DFT results

Within HSE06+D3(BJ), In3Ga3S2Te4 in Cm is found to have a calculated widest band gap in the vicinity of the Fermi level of 1.581 eV and a calculated E_LUMO − E_HOMO of 1.581 eV.
Within DD-RSH-CAM, ordered ZnSe0.75Te0.25 in Amm2, #38 is found to have a calculated widest band gap in the vicinity of the Fermi level of 2.212 eV and a calculated E_LUMO − E_HOMO of 2.212 eV.
Within HSE06, Cu2SiTe3 in Fdd2, #43 is found to have a calculated widest band gap in the vicinity of the Fermi level of 0.803 eV and a calculated E_LUMO − E_HOMO of 0.803 eV.
Ge-site Re in Ge2N2O in Cmc21, #36 (8.33% Re substitution) was studied in GW (G0W0@r2SCAN), where its calculated widest band gap in the vicinity of the Fermi level equals 2.269 eV and its calculated E_LUMO − E_HOMO equals 1.927 eV.
As-site Ge in Ag2AlAsS4 in P1, #1 (substituted fraction x = 1/4) was studied in TASK, where its calculated widest band gap in the vicinity of the Fermi level equals 0.568 eV and its calculated E_LUMO − E_HOMO equals 0.428 eV.
Within r²SCAN, S-site P in Cd4HgSTe4 in R3m, #160 (substituted fraction x = 1/4) is found to have a calculated widest band gap in the vicinity of the Fermi level of 0.600 eV and a calculated E_LUMO − E_HOMO of 0.000 eV.
Within HSE06, Cd-site Cr in cadmoselite (CdSe) (substituted fraction x = 1/18) (remark: doubtful) is found to have a calculated widest band gap in the vicinity of the Fermi level of 1.152 eV and a calculated E_LUMO − E_HOMO of 1.152 eV. As measured, undoped CdSe (P63mc) has a band gap of 1.7 eV (bulk).
Within GGA-PBEsol, Sn-site Al (site 1 of 2) in Ge3N8SiSn2 in Pm, #6 (substituted fraction x = 1/4) (remark: doubtful: the run may have ended in a false, metastable or unconverged electronic or spin state) is found to have a calculated widest band gap in the vicinity of the Fermi level of 1.758 eV.
Ga-site Pb (site 1 of 3) in ordered Ga0.375Al0.625P in R3m, #160 (substituted fraction x = 1/9) was studied in HSE06, where its calculated widest band gap in the vicinity of the Fermi level equals 1.105 eV, its calculated E_LUMO − E_HOMO equals 0.091 eV and its maximum site-projected spin moment equals 0.117 Bohr magnetons.
Ta-site Bi in M-type GdO4Ta (substituted fraction x = 1/4) was studied in HSEsol, where its calculated widest band gap in the vicinity of the Fermi level equals 3.802 eV, its calculated E_LUMO − E_HOMO equals 3.802 eV, its net spin magnetic moment per cell equals 28 Bohr magnetons and its maximum site-projected spin moment equals 6.937 Bohr magnetons.
Sn-site Mn in chalcopyrite As2SnZn (substituted fraction x = 1/10) was studied in B3LYP (remark: doubtful), where its calculated widest band gap in the vicinity of the Fermi level equals 0.608 eV. As measured, undoped As2SnZn (I-42d) has a band gap of 0.7 eV (polycrystal, thermal gap from Arrhenius slope of high-temperature conductivity).
S-site Se (site 2 of 3) in ordered CdS0.6Te0.4 in Cm, #8 (substituted fraction x = 1/9) was studied in HISS, where its calculated widest band gap in the vicinity of the Fermi level equals 1.048 eV and its calculated E_LUMO − E_HOMO equals 1.048 eV. Experimentally, CdS0.6Te0.4 (alloy) has an optical gap of 1.54 eV (film, direct allowed transition, Tauc plot).
Within GGA-PBEsol, C5Si4Ti in Cm, #8 is found to have a calculated widest band gap in the vicinity of the Fermi level of 1.295 eV and a calculated E_LUMO − E_HOMO of 1.295 eV.
ZrTi2SnS8 in P3m1 was studied in DD-r2SCANH, where its calculated widest band gap in the vicinity of the Fermi level equals 1.130 eV and its calculated E_LUMO − E_HOMO equals 1.130 eV.
SSb2Sn2Te4 in P-3m1, #164 was studied in HSE06, where its calculated widest band gap in the vicinity of the Fermi level equals 0.396 eV and its calculated E_LUMO − E_HOMO equals 0.396 eV.
The neutral Ca self-interstitial in CaK2S4Sn2 in C2/m, #12 (supercell size: 27 atoms) was studied in mBEEF, where its calculated widest band gap in the vicinity of the Fermi level equals 1.434 eV and its calculated E_LUMO − E_HOMO equals 1.434 eV.